Compound & Symmetry & System & experiment & Theory & Remark & Result \\
\hline
GaAl$_{3}$P$_{3}$Sb & R3m & - & - & DFT (LDA) & - & conduction-band effective mass 0.23 m₀ \\
ZnSnP2 & Aem2 & - & ZnSnP2 (chalcopyrite, I-42d): band gap = 1.45 eV (300 K, direct, undoped) & DFT-HSE06 & - & calculated E$_{g}$ (direct) 1.310 eV \\
AlCoNiCu & Pmmm & - & - & DFT-r2SCAN & - & bulk elastic modulus 168 GPa \\
YAuO$_{2}$ & P6$_{3}$/mmc & -0.5% biaxial strain in the (0001) plane & - & DFT-PBEsol & doubtful: the run may have ended in a false, metastable or unconverged electronic or spin state & average ε$_{∞}$ 5.739 \\
C$_{22}$H$_{12}$S$_{4}$ & P-1 & - & volume = 10.92 Å³/atom (93 K, diffraction) & PET-MAD-S 1.6+D3(BJ) (machine-learned potential) & doubtful: it relaxed to a cell whose proportions differ from the given one's by over 8% & volume 10.8 Å³/atom \\
SnGe$_{3}$Pb$_{6}$ & R3m & - & - & DFT-HSE06 & - & calculated bandgap energy 0.00 eV \\
TiSnSe & P4/nmm & - & - & DFT-HSE06 & - & calculated bandgap energy 0.00 eV \\
U$_{3}$O$_{8}$ & P-62m & - & U3O8 (Amm2): band gap = 1.89 eV (film, UV-vis spectroscopy) & HSE12s & doubtful & calculated bandgap energy 0.00 eV \\
Li2MnZrSe4 & P2/m & spins alternating (100) planes & - & SOGGA & doubtful: it includes the strain energy of another functional's geometry & ΔE vs. FM start -13.43 meV per Mn atom \\
orthorhombic BaSiO$_{3}$ & - & -2.4% biaxial strain in the (100) plane & - & DFT-HSE06 & - & calculated bandgap energy 6.46 eV \\
CoPt$_{2}$In$_{3}$ & P-3m1 & - & - & DFT-PBEsol & - & frequency of the lowest Γ-point optical mode (negative values denote imaginary frequencies) 38.69 cm^-1 \\
Li$_{8}$SnGeO$_{8}$ & Amm2 & +1.5% shear strain between [010] and [001] & - & evGW@r²SCAN & - & threshold energy for strong absorption (10 per micrometer) 7.120 eV; R(589 nm) 5.460 %; real refractive index (589 nm) 1.610; extinction coefficient at 589 nm 0.000; real refractive index (193 nm) 1.828; extinction coefficient at 193 nm 0.000 \\
MoRh$_{2}$Pt & Pmm2 & +0.75% uniaxial strain along [010] & - & DFT-r2SCAN & - & electronic density of states near the Fermi level (within about 0.2 eV) 1.029 states/eV per atom; avg. Fermi velocity v$_{F}$ 3.648 10⁵ m/s; strain-induced change in total energy 0.979 meV/atom; σ (uniaxial, tension positive) 2.793 GPa \\
Sc$_{3}$GaAl$_{3}$N$_{7}$ & R3m & - & - & DFT-PBEsol & - & volume 9.7 Å³/atom \\
NaCl-type SnS & - & at 1.5 GPa & SnS (Fm-3m) at ambient pressure: a = 5.8 Å (diffraction); SnS (Pnma) at ambient pressure: density = 5.08 g/cm³ (288 to 298 K) & DFT-r2SCAN & - & a-axis lattice constant 5.764 Å; ρ 5.229 g/cm^3; mean nearest-neighbour (NN) spacing 2.882 Å; minimum distance from S to its nearest neighbors 2.882 Å; maximum first-shell bond length around sulfur 2.882 Å; relative volume variation -2.397 % \\
MnZn$_{2}$Al$_{6}$ & P-62c & - & - & SevenNet-l3i5 (machine-learned potential) & without LO-TO splitting & highest-frequency Γ mode without LO–TO splitting 322 cm^-1 \\
CoNi$_{3}$Ge$_{2}$ & P4mm & - & - & DFT-r2SCAN & - & formation enthalpy -0.16 eV atom⁻¹ \\
TiMo$_{2}$S$_{6}$ & Cm & +1% biaxial strain in the (100) plane & - & r²SCAN+D3(BJ) & - & volume 18.3 Å³/atom \\
layered LiCrO2 & R-3m & - & volume = 8.76 Å³/atom (diffraction) & rigid-ion Morse (force field) & not the ground state & volume 8.8 Å³/atom \\
CuPdSn$_{6}$ & R-3 & - & - & SevenNet-l3i5 (machine-learned potential) & - & volume 24.8 Å³/atom \\
rhombohedral ordered Sb$_2$S$_{0.5}$Se$_{0.5}$Te$_2$ & R3m, No. 160 & - & - & rev-vdW-DF2 & - & formation enthalpy -0.19 eV atom⁻¹ \\
CoIn3 & P42/mnm & +0.75% uniaxial strain along [110] & unstrained CoIn3 (P42/mnm): volume = 20.68 Å³/atom (diffraction) & DFT-PBEsol & - & volume 20.1 Å³/atom \\
Sr$_{2}$IrRhZn$_{4}$ & Amm2 & - & - & r²SCAN+D3(BJ)-ATM+SOC & - & electronic density of states near the Fermi level (within about 0.2 eV) 0.500 states/eV per atom \\
LaMn$_{2}$SiN & Cmcm & +1.5% uniaxial strain along [100], other dimensions held & - & DFT-HSE06 & doubtful: the k-points may have missed a band edge, or a crossing of bands & calculated E$_{g}$ (direct) 0.217 eV \\